First-principles data

| Compound | Symmetry | Theory | Result | measured |
|---|---|---|---|---|
| orthorhombic BaCoF₄ (barium cobalt fluoride) | Cmc2₁ | PBEsol | calculated least direct gap 0.42 eV | - |
| pyrite-type NiSe₂ | - | vdW-DF3-opt2 | spin moment of Ni 0.00 μB | - |
| cubic perovskite Cl₃MnTl | - | vdW-DF2 | bulk modulus 34 GPa | - |
| Bi12GeO20 | I23 | r2SCAN0 | volume 15.8 Å³ per atom | volume = 15.82 Å³/atom (diffraction) |
| Bi12TiO20 | I23 | HSE06+D3 | elastic constant C33 144 GPa; elastic constant C44 28.6 GPa; elastic constant C66 28.6 GPa | C44 = 24 GPa (295 K) |
| orthorhombic Cs₂HgCl₄ (cesium mercury chloride) | Pnma | PBEsol | volume 35.6 Å³ per atom | volume = 35.76 Å³/atom (295 K, diffraction) |
| K2PdSe10 | Pbam | SCAN | formation energy -0.46 eV per atom | - |
| chalcopyrite AgGaSe₂ | - | r²SCAN | static dielectric constant 10.6 | static permittivity = 10.48 (along c, 300 K, infrared) |
| trigonal MgBr₂ (magnesium bromide) | P3̄m1 | OFR2 | formation energy -1.56 eV per atom | formation enthalpy = -524.5 kJ/mol (298 K) |
| CsCl-type CoTi | - | r2SCAN+D4 | bulk modulus 164 GPa | bulk modulus = 154 GPa |
| Nb5Si3 | I4/mcm | BLYP | formation energy -0.48 eV per atom | formation enthalpy = -516 kJ/mol (give or take 0.025, at 298 K) |
| half-Heusler TiPtSn | F-43m | LDA | volume 19.0 Å³ per atom | volume = 19.48 Å³/atom (diffraction) |